Calculated properties

Task: estimate the vdW-DF-cx result for boron nitride (P-6m2).
Answer: volume 9 Å³ per atom
Experiment gives BN (F-43m) a volume of 5.91 Å³/atom (diffraction).

Task: estimate the GGA-PBE result for cobalt replacing iron in rhombohedral bismuth ferrite (substituted fraction x = 1/6) (remark: doubtful).
Answer: energy of substitution 1.2 eV

Task: estimate the PBE+D3(BJ) result for RbLuOS (R3m) (remark: doubtful).
Answer: m_h* (harmonic average over directions) 0.587 m_0

Task: estimate the DFT-LDA result for B20 manganese monosilicide.
Answer: DOS near E_F (about ±0.2 eV) 0.816 states/eV per atom, spin polarisation in the vicinity of the Fermi level -21.38 % and maximum spin magnetic moment on a single atom 0.845 μB
Experimentally, it has an ordered moment of 0.4 μB (B20, for Mn, approximate, low-temperature helical phase).

Task: estimate the DFT-LDA result for the (100) surface plane of vanadium dioxide(R) (4.6 Å thick layer) (remark: doubtful).
Answer: DOS near E_F (about ±0.2 eV) 0.967 states/eV per atom

Q: What does GGA-PBEsol give for the cadmium metastannate (001) surface (C2/m) (7.0 Å thick layer)?
A: The average distance from each atom to its closest neighbor is 2.046 Å, the extent of the slab's atomic coordinates along the surface normal is 7.253 Å and the min. internuclear distance is 2.018 Å.

Task: estimate the PBEsol0 result for ordered Sn0.125Si0.375Ge0.5 (C2).
Answer: theoretical largest energy gap near the Fermi level 1.463 eV and theoretical highest occupied to lowest unoccupied eigenvalue gap 1.463 eV

Task: estimate the SCAN result for carbon replacing nitrogen (next to 1 Nb and 5 Ta) in Ta2NbN3 (Cm) (dopant: C, 16.7%) (remark: doubtful).
Answer: DOS near E_F (about ±0.4 eV) 0.268 states/eV per atom